DFT results

Calculations on Mn2Fe3Ni7 in Fmmm, No. 69 with MEAM (force field) yield a volume of 11 Å3/atom.
With PET-MAD-S 1.6 (machine-learned potential), we obtain for ordered In0.375Ga0.375Al0.25N in Cm, No. 8 (biaxially strained by +3% in the (100) plane) a volume of 13 Å3/atom.
Calculations on SrPbNd4O8 in Amm2, No. 38 with PBE yield a density ρ of 7.070 g/cc, an average nearest-neighbor distance ⟨dNN⟩ of 2.361 angstrom, a unit-cell edge length a of 11.45 angstrom, a cell parameter along the b axis of 3.523 angstrom, a unit-cell parameter c of 11.65 angstrom and an avg. NN distance at the Nd site (6 neighbors) of 2.395 angstrom.
Calculations on an atomically thin sheet of vanadium disulfide (VS2) (uniaxially strained in-plane by +3%, normal to a shortest lattice vector, remaining dimensions unchanged) with r²SCAN yield a minimum optical phonon frequency ω_min at the Γ point (imaginary modes negative) of 176.9 cm^-1.
Calculations on Na2MnCoAs2 in P-4m2, No. 115 (biaxially strained by -0.8% in the (110) plane) with PBEsol (remark: doubtful) yield an out-of-plane strain ε⊥ for the (110) orientation of 0.309 %.
Calculations on GaAlO3 in R32, No. 155 (strained +3% in shear between [11-20] and [1-100]) with PBEsol yield a calculated minimum direct energy gap of 3.950 eV. Experiment gives GaAlO3 (alloy, R-3c) a band gap of 6.45 eV (film, XPS energy-loss onset).
With PBE, we obtain for nickel (Ni) a bulk modulus B0 of 197 GPa. Experiment gives Ni (Fm-3m) a bulk modulus of 176 GPa (polycrystal, annealed, commercial purity).
With optB88-vdW, we obtain for ordered SnS0.25Se0.75 in Pmm2, No. 25 (cell parameters taken from Zn4SSe3) an electronic density of states near the Fermi level (within about 0.2 eV) of 0.438 states/eV per atom.